Task: estimate the DD-r2SCANH result for ordered Mg0.5Hg0.5O in R-3m (pressure: 8 GPa).
Answer: calculated Eg (direct) 4.069 eV

Task: estimate the EAM (force field) result for PtAg5 in P-6m2.
Answer: C44 26.13 GPa, Poisson's ratio (Hill) 0.359, polycrystalline longitudinal sound velocity 3.743 km s⁻¹, transverse sound velocity vt of the polycrystalline aggregate 1.756 km s⁻¹ and Debye temperature from elastic constants 231.1 K

Q: What does PET-OMat-S (machine-learned potential) give for KCuS in P-6m2?
A: The minimum optical phonon frequency ω_min at the Γ point (imaginary modes negative) is 113.1 cm⁻¹.

Q: What does LDA give for TiS in P-6m2?
A: The atomic volume is 14.0 Å^3/atom.
In experiments on TiS (R-3m), the volume is 14.86 Å³/atom (diffraction).

Q: What does r2SCAN give for Sn3NO4F3 in R3?
A: The calculated VBM–CBM gap is 1.92 eV.

Q: What does PET-OMAD-S (machine-learned potential) give for Y6AlSn in P4/mmm?
A: The C44 is 40.43 GPa, the Poisson's ratio (Hill) is 0.226, the polycrystalline longitudinal sound velocity is 4.225 km s⁻¹, the transverse sound velocity vt of the polycrystalline aggregate is 2.515 km s⁻¹ and the Debye temperature from elastic constants is 278.0 K.

Q: What does Tersoff (force field) give for zinc blende gallium mononitride (+1.5% [110]/[001] shear strain)?
A: The strain-induced change in total energy is 1.026 meV atom⁻¹ and the σ_shear is 1.928 GPa.

Q: What does PBEsol give for NbAu2 in I4/mmm?
A: The DOS near EF (about ±0.2 eV) is 0.605 states/eV per atom, the average vF is 6.995 10⁵ m/s, the polycrystalline shear modulus in the Voigt-Reuss-Hill approximation is 52.99 GPa, the aggregate Young's modulus Y (VRH) is 145.3 GPa, the C11 is 232.5 GPa and the C12 is 156.5 GPa.

Q: What does MACE-MPA-0 (machine-learned potential) give for Ni2GaZn in P63/mmc?
A: The C44 is 30.29 GPa, the Poisson's ratio (Hill) is 0.337, the polycrystalline longitudinal sound velocity is 4.827 km s⁻¹, the transverse sound velocity vt of the polycrystalline aggregate is 2.396 km s⁻¹ and the Debye temperature from elastic constants is 338.3 K.

Q: What does HSE06 give for LuPdSn in P-62m?
A: The calculated VBM–CBM gap is 0.00 eV.

Q: What does GW (G₀W₀@PBE) give for beta-disodium disulfide (+2% (0001) biaxial strain)?
A: The calculated Eg (direct) is 3.049 eV.

Task: estimate the PBEsol result for Zn4SSe2Te in R3m.
Answer: atomic volume 18.7 Å^3/atom

Q: What does HSE06 give for V5Pb in Cmmm?
A: The ΔEf is 0.07 eV/atom.

Q: What does PBEsol give for LaIrAsO in P4/nmm?
A: The minimum optical phonon frequency ω_min at the Γ point (imaginary modes negative) is 62.82 cm⁻¹, the phonon contribution to the basal-plane electrical resistivity at 300 K is 40.36 μΩ-cm, the phonon-limited electrical resistivity ρc at 300 K is 754.8 μΩ-cm, the e-ph coupling constant is 0.471 and the electron mean free path λ (300 K) is 4.275 nm.

Task: estimate the PET-OMat-S (machine-learned potential) result for TlSbF6 in R-3m.
Answer: atomic volume 18.3 Å^3/atom

Task: estimate the LDA result for ZrVRu2 in P4/mmm.
Answer: DOS near EF (about ±0.2 eV) 1.252 states/eV per atom, average vF 2.810 10⁵ m/s, largest atomic spin magnetic moment 0.000 Bohr magnetons and near-EF spin polarization 24.81 %

Q: What does r2SCAN+D3(BJ) give for chalcopyrite magnesium silicon arsenide in I-42d (+1.5% (001) biaxial strain)?
A: The atomic volume is 23.2 Å^3/atom.

Task: estimate the r2SCAN+D3(BJ) result for 2H-WS2 in P63/mmc (-2% biaxial strain in the (0001) plane).
Answer: atomic volume 17.4 Å^3/atom
As measured, unstrained WS2 (P63/mmc) has a volume of 17.68 Å³/atom (diffraction).

Q: What does PBEsol give for In5GaAs6 in P31m?
A: The polycrystalline shear modulus in the Voigt-Reuss-Hill approximation is 27.56 GPa, the aggregate Young's modulus Y (VRH) is 71.28 GPa, the C11 is 97.06 GPa, the C12 is 42.39 GPa, the C13 is 30.90 GPa and the C33 is 114.0 GPa.

Q: What does r2SCAN give for Pd3PtGeSi3 in P4mm?
A: The DOS near EF (about ±0.2 eV) is 0.325 states/eV per atom.

Task: estimate the LDA result for HfCu4Zn in F-43m.
Answer: calculated VBM–CBM gap 0.00 eV

Task: estimate the PET-OMat-S (machine-learned potential) result for YZn3Ga4 in P4/mmm.
Answer: C44 26.76 GPa, Poisson's ratio (Hill) 0.336, polycrystalline longitudinal sound velocity 3.892 km s⁻¹, transverse sound velocity vt of the polycrystalline aggregate 1.933 km s⁻¹ and Debye temperature from elastic constants 243.3 K

Task: estimate the r2SCAN+D3(BJ) result for NaHClBr in Cm (biaxially strained by +1.5% in the (100) plane, cell otherwise fixed).
Answer: static k value 7.0

Q: What does r2SCAN give for delafossite CuAlO2 in R-3m (+0.8% uniaxial strain along [11-20])?
A: The atomic volume is 9.9 Å^3/atom.
As measured, unstrained CuAlO2 (R-3m) has a volume of 10.04 Å³/atom (diffraction).

Task: estimate the PBEsol result for BaIn4GeSi2 in P4/mmm.
Answer: bulk elastic modulus 46 GPa

Task: estimate the PET-OMat-S (machine-learned potential) result for Mg2PbSe4 in I-42m.
Answer: minimum optical phonon frequency ω_min at the Γ point (imaginary modes negative) 64.03 cm⁻¹

Q: What does LDA give for CsNa2ScCl6 in R3?
A: The calculated Eg (direct) is 3.943 eV.

Task: estimate the r2SCAN result for AuInSn2 in P4/mmm.
Answer: lattice constant a 3.409 angstrom, unit-cell edge length c 8.394 angstrom, mass per unit volume 9.346 g cm⁻³ and mean nearest-neighbor separation 3.100 angstrom

Q: What does PET-OMat-S+D3(BJ) (machine-learned potential) give for ordered AlAs0.8Sb0.2 in I-4m2 (-1% strain applied along the [001] axis)?
A: The strain-induced change in total energy is 0.490 meV atom⁻¹ and the uniaxial tensile stress (negative in compression) is -0.640 GPa.

Q: What does r2SCAN give for Cs2CaBrClI2 in Immm?
A: The mass per unit volume is 3.716 g cm⁻³, the mean nearest-neighbor separation is 3.163 angstrom, the lattice constant a is 5.446 angstrom, the unit-cell parameter b is 5.742 angstrom, the unit-cell edge length c is 19.29 angstrom and the average distance d_avg from Cl to the 2 nearest atoms is 2.723 angstrom.

Q: What does SCAN give for ScHfN2 in P6_3/mmc?
A: The DOS near EF (about ±0.2 eV) is 0.281 states/eV per atom.

Task: estimate the MS-PBEl result for BeCa3O4 in I-42m.
Answer: me* 0.43 m_e